zirconium germanate (Cmmm) ((001) in-plane biaxial strain of +3%, no out-of-plane cell relaxation) was studied in r2SCAN, where its εs equals 30.8.
Within MACE-MPA-0+D3(BJ) (machine-learned potential), Sr2AgAuO4 (C2/m) is found to have a cell volume per atom of 15.7 Å3/atom.
Ba2CN2Br2 (C2/m) ((001) biaxial strain, ε = -1.5%) was studied in r2SCAN, where its first-shell Br bond distance (max.) equals 4.034 angstrom and its out-of-plane strain normal to (001) equals 2.416 %.
Within r2SCAN, RhK2O2F (P-3m1) is found to have a cell volume per atom of 13.9 Å3/atom.
Within vdW-DF3-opt1, Ti4Si3Pt (Cmmm) is found to have a density of states within about 0.2 eV of the Fermi energy of 0.649 states/eV per atom.
Within r2SCAN+rVV10, TaW3Rh2 intermetallic (Cmmm) is found to have a density of states within about 0.2 eV of the Fermi energy of 0.534 states/eV per atom.
Within PBEsol+SOC, In2NAs (P-4m2) ((001) biaxial strain, ε = -1.6%) is found to have a density of states within about 0.2 eV of the Fermi energy of 0.211 states/eV per atom and a mean Fermi velocity ⟨vF⟩ of 2.962 10⁵ m/s.
Within MS2, zinc sulfate (I-4) is found to have a cell volume per atom of 14.9 Å3/atom. Experiment gives ZnSO4 (Pnma) a volume of 11.55 Å³/atom (diffraction).
ordered CaSe0.125S0.125Te0.75 (Pmm2) was studied in PBEsol, where its polycrystalline transverse sound velocity equals 1.521 km/s and its Debye characteristic temperature from elastic data equals 154.9 K.
WPt5 intermetallic (P-62m) (+1% [1-100] uniaxial strain) was studied in LDA, where its density of states within about 0.2 eV of the Fermi energy equals 1.100 states/eV per atom.
Sr4CoAu intermetallic (P4/mmm) was studied in r2SCAN, where its a equals 5.423 angstrom, its cell length c equals 7.697 angstrom, its density ρ equals 4.449 g cm⁻³ and its mean nearest-neighbour distance equals 3.314 angstrom.
Within r2SCAN, BaCuSn3 intermetallic (I4mm) (remark: without LO-TO splitting) is found to have a highest Γ-point phonon frequency of 166 cm-1.
Within r2SCAN+D3(BJ), In2AlGaO6 (Cm) is found to have a density ρ of 5.746 g cm⁻³, a mean nearest-neighbour distance of 1.875 angstrom, an a of 14.78 angstrom, a unit cell dimension b of 3.230 angstrom, a cell length c of 5.113 angstrom and a β angle of the conventional unit cell of 91.07 deg.
InAlS3 (indium aluminum sulfide) (R3m) ((0001) biaxial strain, ε = +1.5%) was studied in rev-vdW-DF2, where its cell volume per atom equals 22.5 Å3/atom.
Within r2SCAN, SbTe5 (P2/m) ((001) biaxial strain, ε = +2%) (remark: without LO-TO splitting) is found to have a highest Γ-point phonon frequency of 143 cm-1.
ordered Cs0.5Rb0.5SnF3 (Pm) (in the unit cell of CsRbGe2F6) was studied in GW (G0W0 from r2SCAN), where its computed Eg equals 4.13 eV.
Within HSE06+D3(BJ), ordered Al2Se1.5S1.5 (Cm) (+1% [001] uniaxial strain) is found to have a cell volume per atom of 20.4 Å3/atom.
Within DSH, CsCaLaCl6 (cesium calcium lanthanum chloride) (P312) is found to have a computed Eg of 9.38 eV.
Within MACE-MPA-0 (machine-learned potential), SrRhP (P-6m2) is found to have a lowest ω_opt(Γ) (< 0 if imaginary) of 101.6 cm-1.
LuCuSe2 (lutetium copper selenide) (C2/m) was studied in r2SCAN, where its G_Hill equals 32.94 GPa, its Young's modulus (Voigt–Reuss–Hill average) equals 83.30 GPa, its VRH Poisson's ratio equals 0.264, its longitudinal wave velocity of the polycrystalline aggregate equals 3.730 km/s and its polycrystalline transverse sound velocity equals 2.111 km/s.
wurtz-stannite CdCu2SiS4 was studied in HSE06, where its a equals 7.641 angstrom, its unit cell dimension b equals 6.509 angstrom, its cell length c equals 6.270 angstrom, its density ρ equals 4.216 g cm⁻³, its mean nearest-neighbour distance equals 2.235 angstrom and its average nearest-neighbor distance around Si (CN = 4) equals 2.139 angstrom. When it is measured, a = 7.609, b = 6.481, c = 6.249 Å (single crystal, 296 K, single-crystal XRD, on the paper's own axes) and the density is 4.27 g/cm³ (orthorhombic, X-ray density).
Within PBEsol, Fe3InAl2 intermetallic (P4/mmm) is found to have a lowest ω_opt(Γ) (< 0 if imaginary) of 105.5 cm-1.
Within r2SCAN+SOC, Ir2Cu intermetallic (I4/mmm) is found to have a density of states within about 0.2 eV of the Fermi energy of 0.944 states/eV per atom and a mean Fermi velocity ⟨vF⟩ of 3.495 10⁵ m/s.
Within PBEsol, ordered Rb0.5Na0.5IO3 (Pm) is found to have an electron effective mass of 0.41 m₀.